## In4SeS3 (space group Cm)
PET-OMAD-S+D3(BJ) (machine-learned potential) results
remark: without LO-TO splitting
ω_max(Γ): 309 1/cm

## Hf3N2 (space group R-3m), on the lattice of Ti3N2
HSE06 results
N(E) within ~0.2 eV of EF: 0.235 states/eV per atom

## Na₂Li₂BaP₂ (space group R3̄m, no. 166)
r2SCAN results
theoretical minimum direct energy gap: 1.661 eV

## AgZn₂I₅ (space group P1, no. 1), at 3 GPa
PBEsol results
softest optical mode frequency at q = 0 (negative if unstable): 28.62 1/cm
average high-frequency dielectric constant: 6.154
n_avg (long-wavelength limit, mean over directions): 2.481

## Rb₂TlInO₄ (space group P2/m, no. 10)
MACE-MPA-0 (machine-learned potential) results
remark: without LO-TO splitting
ω_max(Γ): 422 1/cm

## HfC₂ (space group P6/mmm, no. 191), constrained to the HfB₂ lattice
rMS-RPBEl results
N(E) within ~0.2 eV of EF: 0.305 states/eV per atom
avg. Fermi velocity vF: 8.373 10⁵ m/s

## W3V (space group Cmmm)
HISS results
softest optical mode frequency at q = 0 (negative if unstable): 107.2 1/cm

## Cu₂GeTe₃ (space group Imm2, no. 44)
HSE06 results
volume: 27.1 Å³/atom

## Ag₂ZnSnS₃Se (space group P1, no. 1)
HSE06 results
formation energy: -0.50 eV per atom

## CaBeZn2O4 (space group I-42m)
WC results
theoretical minimum direct energy gap: 2.141 eV

## Cs₄TlI₅ (space group I4, no. 79)
r2SCAN results
calculated density: 4.060 g/cm³
mean nearest-neighbor separation: 3.650 Å
a-axis length: 12.06 Å
c-axis lattice parameter: 7.708 Å
average nearest-neighbor distance for iodine atoms: 3.575 Å

## Zr₂NbC₂ (space group C2/c, no. 15)
TM results
remark: doubtful: it includes the strain energy of another functional's geometry
formation energy: -0.79 eV per atom

## ScAlGe (space group P6̄2m, no. 189)
HSE06 results
theoretical band gap Eg: 0.00 eV

## Y₄CNO₂ (space group I4/mmm, no. 139), constrained to the Sc₄CNO₂ lattice
optB88-vdW results
N(E) within ~0.2 eV of EF: 0.183 states/eV per atom

## NaBe₄As₃ (space group P4/mmm, no. 123)
evGW@r²SCAN results
theoretical minimum direct energy gap: 1.716 eV

## LuTaO₄ (space group P2/c, no. 13), +2.4% uniaxial deformation along [010]
PBEsol results
volume: 11.9 Å³/atom
expt.: unstrained LuTaO4 (P2/c): volume 11.92 Å³/atom (diffraction)

## beta-TeO₃, biaxial ε∥ = -4.5%, (112̄0) plane
MACE-MPA-0 (machine-learned potential) results
total energy per atom referenced to zero strain: 48.49 meV atom⁻¹
mean in-plane normal stress in the tension-positive convention: -15.18 GPa

## RuRhInSn (space group F4̄3m, no. 216)
PET-OMat-S (machine-learned potential) results
formation energy: -0.20 eV per atom

## Ba₂GaNbO₆ (space group Fm3̄m, no. 225)
PET-OMAD-S (machine-learned potential) results
vL (polycrystal): 6.283 km/s
transverse acoustic velocity vT in polycrystalline form: 3.491 km/s
Debye temperature from elastic wave velocities: 492.4 K

## MgCdSi₂P₄ (space group I4̄, no. 82)
PBEsol results
remark: without LO-TO splitting
ω_max(Γ): 477 1/cm

## zinc blende GaN (space group F4̄3m, no. 216), +1.5% uniaxial deformation along [111]
WC results
theoretical minimum direct energy gap: 1.551 eV
expt.: unstrained GaN (zincblende, F-43m): band gap 3.3 eV (0 K, direct)

## K₂AuBr₃Cl (space group Amm2, no. 38)
r2SCAN results
volume: 33.0 Å³/atom

## TiPd2Cd (space group P4/mmm), on the lattice of TiPd2In
TM results
N(E) within ~0.2 eV of EF: 0.942 states/eV per atom
avg. Fermi velocity vF: 2.886 10⁵ m/s

## Y2Ni2Ga (space group Immm), +1.5% biaxial strain in the (001) plane
PBEsol results
N(E) within ~0.2 eV of EF: 0.691 states/eV per atom
total energy per atom referenced to zero strain: 3.932 meV atom⁻¹
mean in-plane normal stress in the tension-positive convention: 2.325 GPa

## IrPt₂Al₃ (space group Cmmm, no. 65), constrained to the IrCu₂Al₃ lattice
r²SCAN+rVV10 results
N(E) within ~0.2 eV of EF: 0.415 states/eV per atom

## BaSnF₆ (space group Fm3̄m, no. 225), biaxial ε∥ = -0.8%, (001) plane
PBEsol+D3 results
total energy per atom referenced to zero strain: 1.222 meV atom⁻¹
mean in-plane normal stress in the tension-positive convention: -1.087 GPa

## chalcopyrite-type CuPN₂, biaxial ε∥ = -2.4%, (110) plane
PET-OMat-S+D3(BJ) (machine-learned potential) results
total energy per atom referenced to zero strain: 14.51 meV atom⁻¹
mean in-plane normal stress in the tension-positive convention: -10.35 GPa

## 2H-SiC (space group P6₃mc, no. 186), biaxial ε∥ = +2.4%, (112̄0) plane
HSE06+BSE results
n at 589 nm including e–h interaction: 2.745
expt.: unstrained SiC (2H, P63mc): refractive index 2.6686 (at 500 nm)

## Sn₂Te₃ (space group C2/m, no. 12)
HSE06 results
theoretical band gap Eg: 0.00 eV

## SrCa₃S₄ (space group P4/mmm, no. 123), +0.75% uniaxial deformation along [110]
BEEF-vdW results
total energy per atom referenced to zero strain: 0.397 meV atom⁻¹
σ (uniaxial, tension positive): 0.761 GPa

## HfZrNi4Al2 (space group P-6m2)
SG4 results
theoretical band gap Eg: 0.00 eV

## NbMoGe₂Si₂ (space group Amm2, no. 38)
r²SCAN+SOC results
theoretical band gap Eg: 0.00 eV